DFT results

[HSE06 hybrid DFT] orthorhombic Cd₂Mg₃S₃Se₂ (Imm2, orthorhombic), -1.6% biaxial strain in the (010) plane: calculated direct gap Eg,dir = 2.775 eV
[HSE06+D3(BJ)] AuC6F5 (Cmcm): calculated direct gap Eg,dir = 3.848 eV, median optical transition energy = 6.657 eV
[HSE06 hybrid DFT] wurtzite GaP (P63mc), at 4 GPa: calculated direct gap Eg,dir = 2.300 eV, directional harmonic mean hole mass ⟨1/mh*⟩⁻¹ = 0.295 m₀ [experiment: GaP (F-43m) at ambient pressure: hole mass = 0.5 m_e (298 K); GaP (wurtzite, P63mc): band gap = 2.13 eV (nanostructure, 4 K)]
[HSE06+D3(BJ)] monoclinic C₆H₁₀Se₆ (C2, monoclinic), at 6 GPa: calculated direct gap Eg,dir = 1.932 eV
[r2SCAN meta-GGA] monoclinic CCl₃F₃Sn (C2/m, monoclinic): calculated direct gap Eg,dir = 4.338 eV
[HSE06 hybrid DFT] SrAl2TiO6 (R32), on the lattice of SrAl2ZrO6: calculated direct gap Eg,dir = 3.124 eV
[HSE06+D3] monoclinic AlIn₂Se₂Te (Cm, monoclinic), -3% biaxial strain in the (001) plane, other dimensions held: calculated direct gap Eg,dir = 2.040 eV, elastic strain energy = 16.34 meV per atom, average of the two in-plane principal stresses (tension taken as positive) = -3.007 GPa
[LC-ωPBE] Cs2SCl2Br4 (I4/mmm), on the lattice of Cs2SeCl2Br4: calculated direct gap Eg,dir = 7.225 eV
[evGW0@PBEsol] rhombohedral MgSSe₄Zn₄ (R3m, rhombohedral), +1.5% biaxial strain in the (10-10) plane: calculated direct gap Eg,dir = 2.565 eV
[SCAN] orthorhombic CaO₉Pb₂Zr₃ (Cmmm, orthorhombic), at 4.5 GPa: calculated direct gap Eg,dir = 3.445 eV
[DD-r2SCANH] monoclinic C₆H₂Cl₂O₄ (P2₁/c, monoclinic), -2% biaxial strain in the (001) plane: calculated direct gap Eg,dir = 3.298 eV
[DFT-LDA] rhombohedral CsO₂Sc (R-3m, rhombohedral): calculated direct gap Eg,dir = 2.545 eV